Calculated properties

monoclinic Sn2Pd3Ag3 (Pm, no. 6) by DFT (PBEsol) => ρ_calc 10.93 g/cc, average distance from each atom to its closest neighbor 2.778 Å, a-axis length 4.760 Å, length of lattice vector b 4.651 Å, unit-cell edge length c 6.043 Å, β (conventional cell) 90.25 °
tetragonal TiCuKN2 (P-4m2, no. 115) by PET-MAD-S 1.6 (machine-learned potential) => elastic tensor component C11 166.1 GPa, elastic tensor component C12 81.48 GPa, elastic tensor component C13 27.89 GPa, elastic tensor component C33 110.0 GPa, elastic tensor component C44 -8.11 GPa
In2AlGaP2As2 (Fmm2) by DFT (PBEsol) => formation energy from the elements -0.30 eV per atom
BiSb3Se6 (R3m) by DFT-LDA => formation energy from the elements -0.25 eV per atom
triclinic Pb2B2O5 (P-1, no. 2) by MACE-MPA-0 (machine-learned potential) => formation energy from the elements -2.05 eV per atom
NbN (F-43m), on the lattice of HfN by DFT-LDA => computed VBM–CBM gap 0.00 eV [observed: unstrained NbN (phase not stated): band gap 0 eV (a metal, no gap)]
HfSiO4 (P21) by HSE06@PBE => computed minimum direct energy gap 6.416 eV
α-nickel monosulfide by r2SCAN meta-GGA => formation energy from the elements -0.37 eV per atom [observed: formation enthalpy -92.8 kJ/mol (NiAs type, 298 K)]
Mg2SiO4 (P-3m1) by DFT (PBEsol) => cell volume per atom 10.5 Å^3/atom [observed: Mg2SiO4 (Pnma): volume 10.37 Å³/atom (295 K, diffraction)]
tetragonal PbSn2Ca (P4/mmm, no. 123) by DFT (PBE) => formation energy from the elements -0.36 eV per atom
trigonal SnPbP2 (P3m1, no. 156) by RPBE+D3 => cell volume per atom 31.9 Å^3/atom
Na2V3S6Te (P-62m) by r2SCAN meta-GGA => cell volume per atom 18.9 Å^3/atom
tetragonal ordered In0.5Ga0.5YN2 (P-42m, no. 111), (100) in-plane biaxial strain of -0.75% by DFT (PBE) => cell volume per atom 16.0 Å^3/atom
orthorhombic RhFeSc (Imma, no. 74), (001) in-plane biaxial strain of -3% by PET-OMat-S (machine-learned potential) => cell volume per atom 14.8 Å^3/atom
In6SbAs2P3 (P31m) by GFN1-xTB (tight binding) => cell volume per atom 28.1 Å^3/atom
tetragonal Ti3W4 (I4mm, no. 107) by DFT (PBEsol) => formation energy from the elements 0.22 eV per atom